Simulation summary

| Formula | Symmetry | Case | Theory | Remark | Result | experimental value |
|---|---|---|---|---|---|---|
| WCu | P4/mmm, tetragonal | - | DFT-PBEsol | - | volume per atom 14 Å³/atom | - |
| Pb2BiTaO6 | Amm2 | - | hybrid DFT (HSE06) | - | theoretical minimum direct band gap 2.842 eV | - |
| AlNb2C MAX phase | - | +2% biaxial strain in the (11-20) plane | DFT-PBE | - | theoretical Eg 0.0 eV | unstrained AlNb2C (P63/mmc): band gap = 0 eV (a metal, no gap) |
| sarcopside-type Ni3P2O8 | P21/c | +2% uniaxial strain along [010] | DFT-PBEsol | doubtful | net magnetization 0.5 μB per atom | - |